{"formula": "Rb8CrZr6Br20", "sg": "Fm-3m", "xc": "r²SCAN+rVV10", "magnetization M [μ_B/atom]": 0.00}
{"formula": "Fe2Ru3Ir7", "sg": "Fmmm", "xc": "r2SCAN", "magnetization M [μ_B/atom]": 0.00}
{"formula": "Rb2UCl5", "sg": "Pnma", "xc": "r²SCAN+U", "magnetization M [μ_B/atom]": 0.38}
{"formula": "Mg30TiVO32", "sg": "P4/mmm", "xc": "r²SCAN+U", "magnetization M [μ_B/atom]": 0.02}
{"formula": "RbOsHBr6", "sg": "P1", "xc": "r²SCAN+rVV10", "magnetization M [μ_B/atom]": 0.00}
{"formula": "TiCr2AlC2", "sg": "P63/mmc", "xc": "r2SCAN", "magnetization M [μ_B/atom]": 0.00}
{"formula": "YbCo2Ge2", "sg": "I4/mmm", "xc": "r2SCAN", "magnetization M [μ_B/atom]": 0.01}
{"formula": "GdPd3", "sg": "Pm-3m", "xc": "r2SCAN", "magnetization M [μ_B/atom]": 0.00, "measured": "saturation moment per atom 1.75 μB (cubic AuCu3 type, 1.8 K, isothermal magnetisation)"}
{"formula": "NiPt", "sg": "P-6m2", "xc": "r2SCAN", "magnetization M [μ_B/atom]": 0.59, "measured": "NiPt (disordered, Fm-3m): saturation moment per atom 0.25 μB (disordered, vibrating sample magnetometer)"}
{"formula": "MnF5", "sg": "Pbcm", "xc": "r²SCAN+U+rVV10", "magnetization M [μ_B/atom]": 0.33}
{"formula": "Hf3Fe2Au", "sg": "P4/mmm", "xc": "r2SCAN", "magnetization M [μ_B/atom]": 0.00}
{"formula": "K4Pu3HfTe8", "sg": "R-3m", "xc": "r²SCAN+rVV10", "magnetization M [μ_B/atom]": 1.00}
{"formula": "VCr2Pt8", "sg": "Immm", "xc": "r2SCAN", "magnetization M [μ_B/atom]": 0.00}
{"formula": "Sr2CaCu3O6", "sg": "P4/mmm", "xc": "r2SCAN", "magnetization M [μ_B/atom]": 0.02}
{"formula": "Ba2Fe3HP6O22", "sg": "P-1", "xc": "r²SCAN+U", "magnetization M [μ_B/atom]": 0.00}
{"formula": "Nb2Fe3Rh", "sg": "P63/mmc", "xc": "r2SCAN", "magnetization M [μ_B/atom]": 0.00}